First-principles data

With GGA-PBEsol, we obtain for Zr$_{3}$AgAl$_{3}$Si$_{2}$ (P-62m, #189) a volume of 17.0 Å³ per atom.

With PET-MAD-S 1.6 (machine-learned potential), we obtain for SrAgSCl (P4/nmm, #129) (uniaxially strained by +1.2% along [001]) a volume of 23.3 Å³ per atom.

With r²SCAN+D3(BJ), we obtain for Cs$_{3}$RbTe$_{2}$ (P-4m2, #115) a volume of 56.7 Å³ per atom.

Calculations on Al$_{3}$B$_{2}$As$_{5}$ (I-4m2, #119) with r²SCAN+rVV10 yield a volume of 18.8 Å³ per atom.

With r2SCAN meta-GGA, we obtain for LuScAu$_{2}$O$_{6}$ (P2/m, #10) a volume of 13.4 Å³ per atom.

With GGA-PBEsol, we obtain for Mg$_{2}$CdZn$_{2}$Se$_{5}$ (R3m, #160) (+1% equibiaxial strain in (0001)) a volume of 25.3 Å³ per atom.

Calculations on Ca$_{4}$H$_{3}$F$_{5}$ (P-43m, #215) with r2SCAN meta-GGA yield a volume of 13.4 Å³ per atom.

With r2SCAN meta-GGA, we obtain for AgCu2AsSe4 (I-42m) a volume of 22.8 Å³ per atom.

Calculations on HgPb3Se3Te (R3m) with r²SCAN+SOC yield a volume of 32.4 Å³ per atom.

Calculations on BeCdZn2S4 (I-42m) with DFT-LDA yield a volume of 18.4 Å³ per atom.

In experiments on unstrained AgInO2 (R-3m), the volume is 14.63 Å³/atom (diffraction). Calculations on delafossite AgInO$_{2}$ (uniaxially strained by +2.4% along [1-100]) with DFT-LDA yield a volume of 14.5 Å³ per atom.

With mBEEF, we obtain for Ba$_{3}$SiSe$_{5}$ (I4/mcm, #140) a volume of 31.3 Å³ per atom.